DFT results

[DFT-r2SCAN] monoclinic Ca8Mn3N8 (space group C2/m): total magnetic moment per atom = 0.05 μ_B/atom
[r²SCAN0] triclinic InO24Sc7Y8 (space group P-1): total magnetic moment per atom = 0.00 μ_B/atom
[r²SCAN+rVV10] CuCdGaS3 (space group Cm): total magnetic moment per atom = 0.00 μ_B/atom
[DFT-HSE06] monoclinic Cu2In2S3Te (space group C2): total magnetic moment per atom = 0.00 μ_B/atom
[DFT-r2SCAN] SrIn2Bi2 (space group P63/mmc): total magnetic moment per atom = 0.00 μ_B/atom
[DFT (LDA)] hexagonal AlC3Zr4 (space group P63/mmc): total magnetic moment per atom = 0.00 μ_B/atom
[r²SCAN+rVV10] tetragonal GeLaRu (space group P4/nmm): total magnetic moment per atom = 0.00 μ_B/atom
[DFT-PBEsol] Sr3In4Pb (space group Cmcm): total magnetic moment per atom = 0.00 μ_B/atom
[DFT-r2SCAN] hexagonal LiSiY (space group P-62m): total magnetic moment per atom = 0.00 μ_B/atom
[r²SCAN+rVV10] muriate of potash: total magnetic moment per atom = 0.00 μ_B/atom
[r²SCAN+rVV10] monoclinic CuS3Sb (space group P21/c): total magnetic moment per atom = 0.00 μ_B/atom
[r²SCAN+U] orthorhombic nickel(II) niobate (space group Pbcn) (remark: the magnetic order is undecided): total magnetic moment per atom = 0.22 μ_B/atom
[DFT-r2SCAN] cubic GdInNi4 (space group F-43m) (remark: the magnetic order is undecided): total magnetic moment per atom = 1.12 μ_B/atom; vs experimental value: saturation moment per atom = 1.15 μB (powder, 2 K, SQUID magnetometry)
[DFT-r2SCAN] orthorhombic CsDyTe3Zn (space group Cmcm) (remark: 4f moments left out): total magnetic moment per atom = 0.00 μ_B/atom
[HSE06+D3] tetragonal ordered Hg0.75Cd0.25S (space group I-42m): total magnetic moment per atom = 0.00 μ_B/atom
[DFT-r2SCAN] TaCu3 (space group P4/mmm): total magnetic moment per atom = 0.00 μ_B/atom